AgAl9P4Se8 (space group C2)
functional: HSE06
calculated electronic band gap: 2.03 eV

perovskite cadmium hafnate
functional: HSE06
calculated electronic band gap: 4.06 eV

Nd9Pt26B10 (space group I4/mmm)
functional: r²SCAN
ρ: 14.65 g/cm³
energy above the convex hull of competing phases: 37 meV/atom
N(E_F): 0.24 per eV per atom

bismuthinite (Bi2S3) (space group Pnma)
functional: r²SCAN+rVV10
E_form: -0.45 eV atom⁻¹
measured: formation enthalpy -0.296 eV/atom (298 K)

CsSiTe2 (space group I-42m)
functional: r²SCAN
ρ: 3.20 g/cm³
energy above the convex hull of competing phases: 38 meV/atom

SmYGe2 (space group Pmn21)
functional: r²SCAN
volume: 23.4 A^3/atom

cubic dysprosium oxide
functional: r²SCAN
ρ: 8.33 g/cm³
energy above the convex hull of competing phases: -613 meV/atom
measured: density 8.164 g/cm³ (Mn2O3 type, 298 K, X-ray)

CaAu(150) surface (space group Cmcm)
functional: r²SCAN
WF: 2.95 eV

ScSbS3 (space group P21/m)
functional: r²SCAN
clamped-ion permittivity ε_∞ computed with the r2SCAN functional: 8.15

LiAuSc6I12 (space group R-3), (13-41) surface
functional: r²SCAN+rVV10
E_surf: 0.32 J/m²

La3Nb2N6 (space group I4/mmm)
functional: r²SCAN
volume: 15.2 A^3/atom
measured: volume 15.17 Å³/atom (155 K, diffraction)

CaMn3Si2O8 (space group Pmn21)
functional: r²SCAN+U
maximum local moment m_max: 4.26 μB
magnetisation μ_0M: 0.00 T
energy change from FM to the most stable non-FM ordering: -15 meV per magnetic atom

YZrRe3Os(20-25) surface (space group R3m)
functional: r²SCAN
E_surf: 2.65 J/m²

AuScO2 (space group P63/mmc)
functional: HSE06
volume: 13.8 A^3/atom

α-gallium fluoride(10-10) surface
functional: r²SCAN+rVV10
E_surf: 1.05 J/m²

spinel cadmium thioaluminate
functional: r²SCAN
incompressibility: 88 GPa
measured: CdAl2S4 (tetragonal, I-4): bulk modulus 44.6 GPa